Task: estimate the r2SCAN meta-GGA result for InAgNi2 (Fm-3m, cubic).
Answer: cell volume per atom 14.3 A^3/atom

Q: What does DFT-LDA give for orthorhombic FeSe2 (under uniaxial strain of -2% in the [001] direction)?
A: The cell volume per atom is 15.4 A^3/atom.
Experimentally, unstrained FeSe2 (Pnnm) has a volume of 16.48 Å³/atom (50 K, diffraction).

Task: estimate the DFT-LDA result for rock-salt ZrB.
Answer: cell volume per atom 14.1 A^3/atom

Task: estimate the PET-OMAD-S (machine-learned potential) result for L12 SnPt3.
Answer: cell volume per atom 16.0 A^3/atom
As measured, SnPt3 (Pm-3m) has a volume of 16.00 Å³/atom (diffraction).

Q: What does DFT (PBE) give for Mo2Ti (P-3m1, trigonal)?
A: The cell volume per atom is 15.9 A^3/atom.

Task: estimate the PET-MAD-S 1.6 (machine-learned potential) result for cubic Na2S.
Answer: cell volume per atom 23.0 A^3/atom
As measured, it has a volume of 23.39 Å³/atom (diffraction).

Task: estimate the PET-OMat-S (machine-learned potential) result for Hf2CuAl (P4/mmm).
Answer: cell volume per atom 17.7 A^3/atom

Q: What does DFT (PBEsol) give for AlScIn2N4 (I-4m2)?
A: The cell volume per atom is 11.2 A^3/atom.

Task: estimate the PET-OMat-S (machine-learned potential) result for rock-salt YS.
Answer: cell volume per atom 21.1 A^3/atom
In experiments on YS (Fm-3m), the volume is 20.65 Å³/atom (diffraction).

Task: estimate the r2SCAN meta-GGA result for delafossite YCuO2 (R-3m).
Answer: cell volume per atom 15.3 A^3/atom

Task: estimate the vdW-DF-cx result for TiPtSi (F-43m).
Answer: cell volume per atom 16.9 A^3/atom

Task: estimate the DFT-LDA result for Al2NiCu (Fm-3m, cubic).
Answer: cell volume per atom 11.9 A^3/atom

Q: What does GFN1-xTB (tight binding) give for BN (P-6m2, hexagonal) (under biaxial strain of -1.5% in the (0001) plane)?
A: The cell volume per atom is 9.0 A^3/atom.
Experimentally, unstrained BN (F-43m) has a volume of 5.91 Å³/atom (diffraction).

Q: What does PET-OMAD-S (machine-learned potential) give for La3K2CsS6 (C2/m, monoclinic)?
A: The cell volume per atom is 29.4 A^3/atom.

Task: estimate the PET-OMAD-S (machine-learned potential) result for ZrHfC2 (P4/mmm, tetragonal).
Answer: cell volume per atom 12.5 A^3/atom

Task: estimate the optB88-vdW result for K2NaInF6 (Fm-3m).
Answer: cell volume per atom 15.9 A^3/atom